Calculated properties

We ran hybrid DFT (HSE06) on the barium strontium oxide BaSr₄O₅ (space group C2/m, No. 12) and found that its HSE06 Fermi surface complexity factor for electrons is 1.7, its HSE06 electron effective mass along the lightest direction is 0.42 m_0, its largest principal electron effective mass (HSE06) is 0.81 m_0, its smallest HSE06 direct gap between the first and second conduction bands near the band edge is 1.6 eV, its assured Fermi surface complexity factor for electrons from HSE06 is 1.2 and its assured electron density-of-states effective mass (HSE06) is 0.60 m_0.
We ran the study of doping limits (r²SCAN, against HSE06's band edges) on the calcium hafnium oxide Ca₂Hf₇O₁₆ (space group R3̄, No. 148) and found that its n-type pinning energy below the CBM is 0.97 eV and its VBM-referenced Fermi energy at the hole-doping limit is 1.54 eV.
When the tantalum iron phosphide TaFeP (space group Pnma, No. 62) is calculated with DFT (r2SCAN), the lowest antisite pair formation energy is 3.61 eV.
When the strontium tungsten nitride Sr₃WN₄ (space group Pmn2₁, No. 31) is calculated with DFT (r2SCAN), the magnetic moment per atom is 0.00 Bohr magnetons per atom.
In experiments on BaSn (Cmcm), the volume is 38.53 Å³/atom (diffraction). When the Ba-Sn compound BaSn (space group Cmcm, No. 63) is calculated with DFT (r2SCAN), the volume per atom is 40.0 A^3/atom.
We ran DFT (r2SCAN) on zincospiroffite (Zn₂Te₃O₈) and found that its theoretical smallest direct gap is 3.91 eV.
When the gallium vanadium oxide Ga₂V₃O₈ (space group C2/c, No. 15) is calculated with r²SCAN+U, the volume per atom is 10.8 A^3/atom.
When the Zr-Ir compound Zr₂Ir (space group I4/mcm, No. 140) is calculated with DFT (r2SCAN), the magnetic moment per atom is 0.00 Bohr magnetons per atom.
We ran G0W0 from r²SCAN (with r²SCAN's spin-orbit coupling added) on Mg₂SeS (space group P4̄m2, No. 115) and found that its theoretical min. direct gap (G0W0, incl. SOC) is 4.81 eV and its theoretical energy difference between the lowest direct and fundamental quasiparticle gaps (G₀W₀ including spin–orbit coupling) is 0.00 eV.
When the Hᵢ defect in barium zinc arsenide BaZn₂As₂ (space group P3̄m1, No. 164) is calculated with the study of a defect (r²SCAN, against HSE06's band edges), the defect formation energy for a midgap Fermi level, minimized over the allowed atomic chemical potentials is 1.37 eV.
When Li₂SrSiO₄ (lithium strontium orthosilicate) (space group P3₁21, No. 152) is calculated with DFT (r2SCAN), the volume per atom is 11.3 A^3/atom.
When the Cu3Au-type HfRh₃(100) surface is calculated with DFT (r2SCAN), the surface energy per unit area is 2.56 J/m^2.
When the Ti-Pt compound TiPt₈ (space group I4/mmm, No. 139) is calculated with r²SCAN+rVV10, the magnetic moment per atom is 0.00 Bohr magnetons per atom.
We ran r²SCAN+rVV10 on the scandium indium zirconium telluride ScIn₂Zr₂Te₆ (space group Cm, No. 8) (no spin) and found that its E_form is -0.90 eV atom⁻¹.
When the (112̄0) surface of tungsten aluminum silicide WAlSi (space group P3₂12, No. 153) is calculated with DFT-LDA, the surface energy per unit area is 2.58 J/m^2.
We ran DFT (r2SCAN) on RbC2O2 (space group C2/m) and found that its theoretical Eg is 3.02 eV.